a rhombohedral CoPd(112̄0) slab (R3̄m, No. 166) (slab thickness = 9.4 Å) was studied in DFT (PBE), where its electron work function equals 4.42 eV.
An atomically thin sheet of monoclinic NbSnS₄ (P2/m, No. 10) (2-layer-thick film) was studied in DFT-LDA, where its electron work function equals 5.98 eV.
Within r2SCAN meta-GGA, a cubic YAuPb(110) slab (F4̄3m, No. 216) (slab thickness = 11.9 Å) is found to have an electron work function of 3.94 eV.
Within DFT-LDA, a trigonal CoNi₂Si₆(112̄0) slab (P3̄m1, No. 164) (slab thickness = 7.6 Å) is found to have an electron work function of 5.04 eV.
The (100) surface of ThGe2 (Cmmm) (8.0 Å film) was studied in DFT (PBEsol), where its electron work function equals 4.02 eV.
Within DFT (PBEsol), the (10-10) surface of HfN (P63/mmc) (10.8 Å film) is found to have an electron work function of 3.82 eV. In the lab, HfN (Fm-3m) shows a work function of 3.7 eV.
a tetragonal Cr₂Tl(100) slab (I4/mmm, No. 139) (slab thickness = 7.6 Å) was studied in vdW-DF-cx (remark: doubtful), where its electron work function equals 3.87 eV.
Within DFT (PBE), a hexagonal WCo(112̄0) slab (P6̄m2, No. 187) (slab thickness = 8.1 Å) (remark: doubtful) is found to have an electron work function of 4.18 eV.
A (010) surface slab of TiGeSi (~9 Å thick, indexed on the ordered crystal's axes) was studied in DFT (PBE), where its electron work function equals 3.89 eV.
Within DFT (PBEsol), a rhombohedral Zr₃CN(0001) slab (R3̄, No. 148) (slab thickness = 15.8 Å) is found to have an electron work function of 4.64 eV.
an orthorhombic osmium(IV) sulfide(100) slab (Pnnm, No. 58) (slab thickness = 9.0 Å) was studied in DFT-LDA, where its electron work function equals 5.17 eV.
a hexagonal Re₃N(112̄0) slab (P6̄m2, No. 187) (slab thickness = 4.2 Å) was studied in DFT-LDA, where its electron work function equals 4.84 eV.
Within DFT (PBE), a cubic MgLuLi₂(110) slab (Fm3̄m, No. 225) (slab thickness = 12.5 Å) is found to have an electron work function of 3.34 eV.
a hexagonal vanadium diboride(112̄0) slab (slab thickness = 6.0 Å) was studied in MS2, where its electron work function equals 5.32 eV. In the lab, VB2 (P6/mmm) shows a work function of 4.03 eV (298 K).
Within DFT (PBE), an orthorhombic NbWGe₂Si₂(010) slab (Amm2, No. 38) (slab thickness = 7.0 Å) is found to have an electron work function of 4.29 eV.
an orthorhombic Ru₂Si(001) slab (Pnma, No. 62) (slab thickness = 7.4 Å) was studied in DFT (PBEsol), where its electron work function equals 4.73 eV.
a bct indium metal(001) slab (slab thickness = 8.6 Å) was studied in PBE+D3(BJ), where its electron work function equals 3.98 eV. In experiments on In (I4/mmm), the work function is 4.12 eV.
a tetragonal WPt₃(100) slab (I4/mmm, No. 139) (slab thickness = 7.8 Å) was studied in r2SCAN meta-GGA, where its electron work function equals 5.44 eV.
Within r2SCAN+D3(BJ), an atomically thin sheet of rhombohedral AgBiAsCl (R3m, No. 160) (4-layer-thick film) (remark: doubtful) is found to have an electron work function of 3.62 eV.
The (10-10) surface of HfWN2 (P-3m1) (10.1 Å film) was studied in DFT (PBEsol), where its electron work function equals 3.25 eV.
Within r2SCAN meta-GGA, a fluorite-type AuIn₂(111) slab (slab thickness = 15.1 Å) is found to have an electron work function of 4.16 eV.
Within DFT (PBE), a (001) surface slab of molybdenum (slab thickness of about 8 Å) is found to have an electron work function of 3.96 eV.
The (001) surface of α-MoSi2 (I4/mmm) (3.9 Å film) was studied in DFT (PBE), where its electron work function equals 4.42 eV. Experiment gives MoSi2 (I4/mmm) a work function of 4.73 eV.
an orthorhombic TaWN₂(100) slab (Imm2, No. 44) (slab thickness = 4.3 Å) was studied in optB88-vdW, where its electron work function equals 4.39 eV.